Calculated properties

* CuAu-ordered InGaP2 in P-4m2, -2% biaxial strain in the (001) plane: DFT-LDA average volume per atom 21.9 Å³/atom
* rhombohedral C in R-3m, biaxially strained by -2.4% in the (0001) plane: DFT-LDA average volume per atom 8.3 Å³/atom [expt.: unstrained C (Fd-3m): volume = 5.67 Å³/atom (303 K, diffraction)]